Computed values

β-SrCN2 (R-3m) by r²SCAN+rVV10 -> length of lattice vector a 3.947 angstrom, cell parameter along the c axis 15.091 angstrom [experiment: a = 3.973, c = 15.028 Å (293 K, diffraction)]
ThRh3 (Pm-3m) by vdW-DF2 -> length of lattice vector a 4.269 angstrom [experiment: a = 4.139 Å (diffraction)]
LiCrGe$_2$O$_6$ pyroxene by r²SCAN+D3 -> length of lattice vector a 9.512 angstrom, unit-cell edge length b 8.690 angstrom, cell parameter along the c axis 5.311 angstrom, lattice parameter β 103.02 degrees [experiment: a = 9.792, b = 8.715, c = 5.335 Å (monoclinic pyroxene, low-temperature, 2 K, neutron powder diffraction, on the paper's own axes)]
rock-salt ThC by HSEsol -> length of lattice vector a 5.320 angstrom [experiment: a = 5.34 Å (fcc)]
FeB-type LaSi by rev-vdW-DF2 -> length of lattice vector a 8.434 angstrom, unit-cell edge length b 3.990 angstrom, cell parameter along the c axis 6.014 angstrom [experiment: a = 8.38, b = 3.99, c = 6.02 Å (diffraction, on the paper's own axes)]
FeSi-type PdGa by vdW-DF2 -> length of lattice vector a 5.192 angstrom [experiment: a = 4.89 Å (FeSi type)]
LuNiC2 (Amm2) by LAK -> length of lattice vector a 3.489 angstrom, unit-cell edge length b 4.488 angstrom, cell parameter along the c axis 6.006 angstrom [experiment: a = 3.451, b = 4.479, c = 5.986 Å (single crystal, 298 K, single-crystal XRD, on the paper's own axes)]
SrFe2As2 (I4/mmm) by PBE0 -> length of lattice vector a 3.991 angstrom, cell parameter along the c axis 13.016 angstrom [experiment: a = 3.928, c = 12.392 Å (tetragonal ThCr2Si2-type (122), powder X-ray diffraction)]
YAuGe (P6$_3$mc) by DFT-PBE -> length of lattice vector a 4.471 angstrom, cell parameter along the c axis 7.357 angstrom [experiment: a = 4.41, c = 7.309 Å (diffraction)]
SrMn$_2$As$_2$ (P-3m1) by r²SCANh -> length of lattice vector a 4.324 angstrom, cell parameter along the c axis 7.296 angstrom [experiment: a = 4.29, c = 7.24 Å (trigonal, corrugated honeycomb Mn layers, single crystal, 5 K, single-crystal neutron diffraction)]
zircon-type GdVO$_4$ by PBE0 -> length of lattice vector a 7.220 angstrom, cell parameter along the c axis 6.325 angstrom [experiment: a = 7.211, c = 6.35 Å (zircon type, X-ray diffraction)]
A15 Nb$_3$Ge by DFT-PBEsol -> length of lattice vector a 5.105 angstrom [experiment: a = 5.174 Å (A15, neutron irradiated to 3.4e19 n/cm2, disordered, X-ray diffraction)]
B11 TiAg by vdW-DF3-opt2 -> length of lattice vector a 2.892 angstrom, cell parameter along the c axis 8.101 angstrom [experiment: a = 4.11 Å (tP4)]
L21 Pd$_2$HfAl by PBE+D3 -> length of lattice vector a 6.361 angstrom [experiment: a = 6.373 Å (polycrystal, powder X-ray diffraction)]
Pb$_3$Bi(PO$_4$)$_3$ (Cc) by r²SCANh -> length of lattice vector a 10.412 angstrom, unit-cell edge length b 14.701 angstrom, cell parameter along the c axis 9.003 angstrom, lattice parameter β 125.27 degrees
A15 Ti3Ir (Pm-3n) by AM05 -> length of lattice vector a 4.950 angstrom [experiment: a = 5.002 Å (diffraction)]
tetragonal LiYF$_4$ by PBE+D3 -> length of lattice vector a 5.183 angstrom, cell parameter along the c axis 10.768 angstrom [experiment: a = 5.175, c = 10.74 Å (scheelite type)]
tetragonal NdVO$_4$ by HSEsol -> length of lattice vector a 7.297 angstrom, cell parameter along the c axis 6.367 angstrom [experiment: a = 7.33, c = 6.43 Å (diffraction)]
trigonal SrGe$_2$ by DFT (LDA) -> length of lattice vector a 4.068 angstrom, cell parameter along the c axis 4.984 angstrom [experiment: a = 4.104, c = 5.165 Å (diffraction)]
hexagonal VB$_2$ by r²SCAN+rVV10 -> length of lattice vector a 2.983 angstrom, cell parameter along the c axis 3.006 angstrom [experiment: a = 2.998 Å]
LuCd$_4$O(BO$_3$)$_3$ (Cm) by BEEF-vdW -> length of lattice vector a 8.035 angstrom, unit-cell edge length b 15.978 angstrom, cell parameter along the c axis 3.508 angstrom, lattice parameter β 99.96 degrees
Ta (Im-3m) by DFT-HSE06 -> length of lattice vector a 3.306 angstrom [experiment: a = 3.3 Å (bcc, bulk)]
In (I4/mmm) by DFT-HSE06 -> length of lattice vector a 3.313 angstrom, cell parameter along the c axis 4.852 angstrom [experiment: a = 4.598 Å (tetragonal, 298 K, face-centred cell)]
BaFe$_2$Se$_3$ (Pnma) by vdW-DF-cx -> length of lattice vector a 11.418 angstrom, unit-cell edge length b 5.331 angstrom, cell parameter along the c axis 8.978 angstrom [experiment: a = 11.94, b = 5.444, c = 9.174 Å (orthorhombic, double chains of edge-sharing FeSe4 tetrahedra, Pnma setting, powder XRD, on the paper's own axes)]